## rock-salt SrO (space group Fm-3m), +0.8% biaxial strain in the (001) plane
PBEsol results
remark: without LO-TO splitting
highest Γ-point phonon frequency: 219 cm⁻¹
measured: unstrained SrO (Fm-3m): highest zone-centre phonon 224.2 cm⁻¹ (TO mode)

## Cu2CdSiSe4 (space group I-42m)
MACE-MPA-0 (machine-learned potential) results
remark: without LO-TO splitting
highest Γ-point phonon frequency: 367 cm⁻¹

## Ir6Lu2YCa3 (space group Cmmm)
HSE06 results
remark: without LO-TO splitting
highest Γ-point phonon frequency: 258 cm⁻¹

## Cd2BeO3 (space group Imm2), on the lattice of BeMg2O3
r²SCAN results
remark: without LO-TO splitting
highest Γ-point phonon frequency: 1049 cm⁻¹

## Zn3SSeTe (space group Cm), +1.12% shear strain between [001] and [010]
r²SCAN results
remark: without LO-TO splitting
highest Γ-point phonon frequency: 300 cm⁻¹

## SiGeN2O (space group P1)
r²SCAN results
remark: without LO-TO splitting
highest Γ-point phonon frequency: 963 cm⁻¹

## PbGeTeO6 (space group P312)
PBEsol results
remark: without LO-TO splitting
highest Γ-point phonon frequency: 673 cm⁻¹

## Ge3Sn3S2Se4 (space group P-3m1)
PBEsol results
remark: without LO-TO splitting
highest Γ-point phonon frequency: 235 cm⁻¹

## Y2ZnAl (space group P4/mmm)
HSE12s results
remark: without LO-TO splitting
highest Γ-point phonon frequency: 237 cm⁻¹

## germanium disulfide (space group I-42d), +2.4% biaxial strain in the (110) plane, other dimensions held
HSE06 results
remark: without LO-TO splitting
highest Γ-point phonon frequency: 401 cm⁻¹

## MnCr3Hf2 (space group R-3m), +3.6% uniaxial strain along [11-20]
PET-OMat-S (machine-learned potential) results
remark: without LO-TO splitting
highest Γ-point phonon frequency: 335 cm⁻¹

## Cd3Be2STe4 (space group Imm2), at 8 GPa
r²SCAN results
remark: without LO-TO splitting
highest Γ-point phonon frequency: 610 cm⁻¹

## LiICl2 (space group P63/mmc)
PBEsol+D3(BJ) results
remark: without LO-TO splitting
highest Γ-point phonon frequency: 319 cm⁻¹

## GaNaAs (space group C2/m), at 6 GPa
PBEsol results
remark: without LO-TO splitting
highest Γ-point phonon frequency: 284 cm⁻¹

## VCoSi (space group F-43m), +0.8% biaxial strain in the (001) plane
PBEsol results
remark: without LO-TO splitting
highest Γ-point phonon frequency: 373 cm⁻¹

## SnLi2K2Te4 (space group Fmm2), +3.6% biaxial strain in the (001) plane
PBEsol results
remark: without LO-TO splitting
highest Γ-point phonon frequency: 349 cm⁻¹